{"formula": "BiCuO2", "sg": "#166", "xc": "MACE-MPA-0 (machine-learned potential)", "elastic modulus C11 [GPa]": 89.12, "elastic modulus C12 [GPa]": 202.8, "elastic modulus C13 [GPa]": 76.50, "elastic modulus C33 [GPa]": 76.63, "elastic modulus C44 [GPa]": -70.11}
{"formula": "SnSi7C8", "sg": "R3m", "case": "+1% uniaxial strain along [11-20]", "xc": "PBE", "lattice constant a [Å]": 3.159, "lattice constant c [Å]": 62.17, "D_calc [g/cc]": 3.791, "average distance from each atom to its closest neighbor [Å]": 1.904, "shortest Sn–X distance (X in the first shell) [Å]": 2.060, "d_max from Sn to its first coordination shell [Å]": 2.213}
{"formula": "cubic diarsenic trioxide", "xc": "LDA", "remark": "without LO-TO splitting", "ω_max(Γ) [cm^-1]": 712, "experiment": "As2O3 (P21/c): highest zone-centre phonon = 814 cm⁻¹ (Raman)"}
{"formula": "Br3Cl3Cs2Pb2", "sg": "#8", "xc": "HSE06@PBE", "calculated minimum direct band gap [eV]": 2.119, "experiment": "CsPbBr1.5Cl1.5 (alloy, Pnma): band gap = 2.72 eV"}
{"formula": "TiPtS4", "sg": "P3m1", "xc": "PBE+D3(BJ)", "wavenumber of the lowest-lying optical phonon at the Brillouin zone centre (negative if imaginary) [cm^-1]": 31.49}
{"formula": "GeSi5", "sg": "#12", "case": "under uniaxial strain of -0.5% in the [001] direction", "xc": "GFN1-xTB (tight binding)", "energy relative to the unstrained structure [meV/atom]": 0.261, "applied uniaxial stress (σ > 0 for tension) [GPa]": -0.746}
{"formula": "manganese metagermanate", "sg": "#161", "case": "-1.2% biaxial strain parallel to (0001)", "xc": "MACE-MPA-0 (machine-learned potential)", "mean atomic volume [Å^3/atom]": 10.5, "experiment": "unstrained MnGeO3 (Pbca): volume = 12.20 Å³/atom (diffraction)"}
{"formula": "SnO2", "case": "sheet", "xc": "r2SCAN+rVV10", "CBM depth below vacuum [eV]": 5.36}
{"formula": "EuRe6Fe6", "sg": "Immm", "xc": "PBE+U", "largest local magnetic moment (spin contribution) [μ_B]": 6.630}
{"formula": "N3NbTaV", "sg": "#156", "case": "uniaxially strained by +3% along [0001], zero transverse strain", "xc": "PBE", "remark": "doubtful", "density of states within about 0.2 eV of the Fermi energy [states/eV per atom]": 0.096}
{"formula": "N2OSiTi", "sg": "#8", "xc": "SevenNet-0 (machine-learned potential)", "wavenumber of the lowest-lying optical phonon at the Brillouin zone centre (negative if imaginary) [cm^-1]": 134.5}
{"formula": "Al2NbPt4Ti", "sg": "#123", "xc": "PET-OMat-S (machine-learned potential)", "wavenumber of the lowest-lying optical phonon at the Brillouin zone centre (negative if imaginary) [cm^-1]": 40.68}
{"formula": "PbGe5C6", "sg": "P3m1", "xc": "PBEsol+D3", "me* [m_0]": 0.40}
{"formula": "Mo6Ti", "sg": "#69", "case": "-2.4% biaxial strain in (010), no Poisson relaxation", "xc": "PBEsol", "average distance from each atom to its closest neighbor [Å]": 2.632, "shortest Mo–X distance (X in the first shell) [Å]": 2.623, "d_max from Mo to its first coordination shell [Å]": 2.702}
{"formula": "CuO4Sn3", "sg": "#25", "xc": "r2SCAN+D3(BJ)", "D_calc [g/cc]": 5.948, "average distance from each atom to its closest neighbor [Å]": 2.050, "lattice constant a [Å]": 3.892, "unit cell dimension b [Å]": 7.338, "lattice constant c [Å]": 4.728, "avg. NN distance at the Cu site (4 neighbors) [Å]": 1.936}
{"formula": "CdO2Sn", "sg": "#99", "case": "P = 0.5 GPa", "xc": "PBE+D3(BJ)", "mean atomic volume [Å^3/atom]": 16.6}